DFT results

Within optB88-vdW, SrMgZn2 [R3m, No. 160] is found to have a N(E) within ~0.2 eV of EF of 0.563 states/eV per atom and an average vF of 5.949 10⁵ m/s.
Within HISS, CdY3C [Pm-3m, No. 221] is found to have a N(E) within ~0.2 eV of EF of 0.953 states/eV per atom.
SrPtAl [P-62m, No. 189] was studied in PBEsol, where its N(E) within ~0.2 eV of EF equals 0.492 states/eV per atom, its GH equals 29.82 GPa, its VRH Young's modulus equals 79.53 GPa, its elastic constant C11 equals 101.1 GPa, its elastic constant C12 equals 63.77 GPa and its elastic constant C13 equals 62.68 GPa.
Within r2SCAN, W3Fe5 [P4/mmm, No. 123] is found to have a N(E) within ~0.2 eV of EF of 0.516 states/eV per atom, a near-EF spin polarization of 15.07 % and a max. atomic spin moment ms of 2.471 Bohr magnetons.
Within LDA, rock-salt zirconium mononitride (+3% biaxial strain parallel to (111)) is found to have a N(E) within ~0.2 eV of EF of 0.318 states/eV per atom, an average vF of 10.16 10⁵ m/s, a direction-averaged Drude plasma frequency of 8.628 eV, an intraband plasma energy for polarisation parallel to the basal plane of 8.555 eV, a c-axis Drude plasma frequency of 8.774 eV and a direction-averaged ρλ of 6.908 10⁻¹⁶ Ω m². Measurements on ZrN (Fm-3m) find a plasma energy of 8.08 eV (film, Drude-Lorentz fit to a published dielectric function) and a plasma energy of 7.66 eV (film, 295 K, Drude-Lorentz fit to published optical spectra).
Within r2SCAN, Zr2TiNb6 [Fmmm] is found to have a N(E) within ~0.2 eV of EF of 1.500 states/eV per atom.
ordered Hf1.5Ti0.5Pb [Fmm2, No. 42] was studied in rev-vdW-DF2, where its N(E) within ~0.2 eV of EF equals 0.495 states/eV per atom.
W2Ti [Cmmm, No. 65] (constrained to the W2Mo lattice) was studied in HSE06, where its N(E) within ~0.2 eV of EF equals 0.861 states/eV per atom.